DFT results

| formula | space group | system | theory | volume per atom [Å3/atom] | observed |
|---|---|---|---|---|---|
| rhombohedral Al2Mg3S6 | R3 | - | DFT (PBEsol) | 22.7 | - |
| L12 NbCo3 | Pm-3m | at 7.5 GPa | RPBE | 11.8 | - |
| rhombohedral ordered Sn0.25Si0.75 | R3m | - | optB88-vdW | 24.0 | - |
| cubic tungstia | - | -1% uniaxial strain along [110] | PET-OMAD-S (machine-learned potential) | 13.7 | unstrained WO3 (P21/c): volume = 13.24 Å³/atom (diffraction) |
| monoclinic lithium metaniobate | C2/m | -1.6% uniaxial strain along [010] | DFT-LDA | 11.2 | unstrained LiNbO3 (R3c): volume = 10.61 Å³/atom (293 K, diffraction) |
| monoclinic ordered Ge1.5Si1.5N4 | C2 | +0.5% uniaxial strain along [100] | PET-MAD-S 1.6 (machine-learned potential) | 10.4 | - |
| orthorhombic PbSnTe2 | Pmma | +1% biaxial strain in the (001) plane | optB88-vdW | 35.6 | - |
| Sr3HfSn2O9 | Cmmm | - | DFT (PBEsol) | 13.5 | - |